First-principles data

According to evGW0@PBEsol, K<sub>2</sub>LiAg<sub>3</sub>V<sub>2</sub>O<sub>8</sub> in P-4 (-2% (001) biaxial strain) has a calculated smallest direct gap of 3.483 eV.
According to PET-OMAD-S (machine-learned potential), Y<sub>3</sub>Pd<sub>2</sub>Zn<sub>4</sub> in C2/m has a lowest optical phonon at the zone centre (negative if imaginary) of 29.49 cm⁻¹.
According to HSE06, Li<sub>2</sub>TlGaSe<sub>4</sub> in Ama2 (remark: doubtful: it includes the strain energy of another functional's geometry) has an energy relative to the I-4 order of 37.98 meV/atom.
At the GW (G₀W₀@HSE06) level, CuAu-ordered CuInS2 in P-4m2 shows an onset of strong absorption (10 per μm) of 2.397 eV, a reflectance at 589 nm of 23.32 %, a refractive index at 589 nm of 2.817, an extinction coefficient at 589 nm of 0.354, a refractive index at 193 nm of 2.536 and an extinction coefficient at 193 nm of 1.469. Experiment gives CuInS2 (chalcopyrite, I-42d) a refractive index of 2.6.
At the SCAN+rVV10 level, MgTaCoAu in P4mm (constrained to the MgTaPtAu lattice) shows a density of states within about 0.2 eV of the Fermi level of 0.728 states/eV per atom and a mean Fermi velocity of 3.361 10⁵ m/s.
According to optPBE-vdW, In<sub>3</sub>Cu<sub>2</sub>Co<sub>2</sub>Sb<sub>3</sub> in P3m1 has a density of states within about 0.2 eV of the Fermi level of 0.549 states/eV per atom.
At the mBEEF level, BaMgAu in P4/nmm shows a density of states within about 0.2 eV of the Fermi level of 0.716 states/eV per atom.
According to MACE-MPA-0 (machine-learned potential), CrSi<sub>2</sub> in P4/mmm (remark: not the ground state; without LO-TO splitting) has a highest zone-center phonon frequency of 362 cm-1. In the lab, CrSi2 (P6222) shows a highest zone-centre phonon of 456 cm⁻¹ (the highest Raman-active mode, at 295 K, by Raman spectroscopy, on a single crystal).
According to evGW0@r2SCAN, SeO3 in P-421c (at 2 GPa) has a calculated band gap of 5.68 eV.
According to PBEsol, Sc2Mn2Ga2C in C2/m has a volume of 14.2 Å³/atom.
According to PBEsol+DMFT, Cr<sub>3</sub>NbHf<sub>2</sub>N<sub>6</sub> in P3m1 (at 10 GPa) has a largest lasting moment of a d shell in the paramagnet of 2.320 μB and a largest instantaneous moment of a d shell of 2.694 μB.
At the PBEsol level, AgSeO3 in P21/m (on the lattice of AgTeO3) shows a shear modulus (Hill average) of 20.55 GPa, a Young's modulus (Hill average) of 50.93 GPa, a Poisson's ratio (Hill average) of 0.239, a longitudinal speed of sound in a polycrystal of 3.231 km/s and a transverse speed of sound in a polycrystal of 1.892 km/s.
According to r2SCAN+D3(BJ), C<sub>24</sub>H<sub>12</sub>Cl<sub>4</sub>N<sub>4</sub>O<sub>2</sub>S<sub>8</sub> in P-1 (at 2 GPa) has a volume of 11.5 Å³/atom. Experiment gives C24H12Cl4N4O2S8 (P-1) at ambient pressure a volume of 13.26 Å³/atom (293 K, diffraction).
At the PBEsol+SOC level, UCuP<sub>2</sub> in I4/mmm (remark: doubtful) shows a net magnetic moment of 0.28 μB/atom. In experiments on it, the net moment is 0.245 μB/atom (by magnetic measurements, on a single crystal).
According to r2SCAN, MgPd<sub>5</sub>Sn in P4/mmm has a calculated band gap of 0.00 eV.
According to PBEsol, TaW<sub>6</sub>Al in R-3m has a bulk modulus of 275 GPa.